Calculated properties

Task: estimate the DFT (LDA) result for GeScSbTe4 in R3m (+0.8% biaxial strain in the (0001) plane).
Answer: strain energy per atom 0.793 meV atom⁻¹ and average in-plane stress (σxx + σyy)/2 (tensile > 0) 0.609 GPa

Q: What does DFT (LDA) give for Zn2SeTe in P3m1 (at 8 GPa)?
A: The wavenumber of the lowest-lying optical phonon at the Brillouin zone centre (negative if imaginary) is 30.63 cm⁻¹.

Measurements on La4Rh3 (I-43d) find a volume of 25.70 Å³/atom (diffraction).
Q: What does DFT-PBE give for cubic La₄Rh₃ in I-43d, no. 220?
A: The V/N is 26.3 Å^3/atom.

Task: estimate the r²SCAN+rVV10 result for La3Ge7 in Cmmm.
Answer: electronic DOS in a window of about ±0.2 eV centered on the Fermi energy 0.462 states/eV per atom

Task: estimate the RPBE result for rhombohedral AuSbTeSe in R3m, no. 160.
Answer: electronic DOS in a window of about ±0.2 eV centered on the Fermi energy 0.313 states/eV per atom and avg. Fermi velocity vF 8.500 10⁵ m/s

Q: What does DFT (LDA) give for orthorhombic ordered Hf₀.₅Ti₀.₅NbO₄ in Cmm2, no. 35 (+1.5% equibiaxial strain in (010))?
A: The largest local magnetic moment (spin contribution) is 0.000 μB.

Q: What does DFT-PBEsol give for Ti2CN in P4/mmm (-0.8% uniaxial strain along [100])?
A: The c-axis lattice parameter is 4.254 Å, the density ρ is 5.300 g/cm^3, the average nearest-neighbour interatomic distance is 2.118 Å, the minimum first-shell coordination distance d_min of Ti is 2.118 Å, the d_max from Ti to its first coordination shell is 2.127 Å and the mean ε_trans is 0.169 %.

Task: estimate the DFT-PBEsol result for tetragonal ordered Sn₀.₁Si₀.₄Ge₀.₅ in I-4m2, no. 119 (ε_[110] = -0.5%, uniaxial).
Answer: lattice constant a 3.987 Å, c-axis lattice parameter 28.30 Å, density ρ 4.387 g/cm^3, average nearest-neighbour interatomic distance 2.427 Å, minimum first-shell coordination distance d_min of Sn 2.580 Å and d_max from Sn to its first coordination shell 2.580 Å

Task: estimate the DFT-PBEsol result for tetragonal AuSbZr₂O₆ in P4/mmm, no. 123.
Answer: E_form -2.03 eV per atom

Task: estimate the GFN1-xTB (tight binding) result for NbMoS2Se2 in P-6m2.
Answer: electronic DOS in a window of about ±0.2 eV centered on the Fermi energy 0.761 states/eV per atom, arithmetic mean of the Voigt and Reuss shear moduli 15.45 GPa, polycrystalline Young's modulus (Hill) 41.86 GPa, C11 99.39 GPa, C12 39.81 GPa and C13 13.63 GPa

Task: estimate the DFT-PBE result for monoclinic Nb₂NPO in P2/m, no. 10.
Answer: electronic DOS in a window of about ±0.2 eV centered on the Fermi energy 0.531 states/eV per atom

Task: estimate the r²SCAN+rVV10 result for monoclinic ordered SnS₀.₂₅Se₁.₇₅ in Pm, no. 6 (remark: doubtful: it includes the strain energy of another functional's geometry).
Answer: E_form -0.21 eV per atom

Q: What does PET-MAD-S 1.6 (machine-learned potential) give for monoclinic LiScN₂Cl₂ in P2₁/c, no. 14 (remark: without LO-TO splitting)?
A: The highest optical phonon frequency at Γ is 1836 cm⁻¹.

Q: What does DFT-PBEsol give for monoclinic Cd₃SeTe₂ in Cm, no. 8 (ε_[001] = +0.5%, uniaxial)?
A: The theoretical energy gap is 0.46 eV.

Q: What does PW91 give for Na3P in Fm-3m?
A: The theoretical energy gap is 0.55 eV.

Task: estimate the MACE-MPA-0+D3(BJ) (machine-learned potential) result for monoclinic ordered In₀.₅Ga₀.₂₅Al₀.₂₅As in Cm, no. 8.
Answer: V/N 25.6 Å^3/atom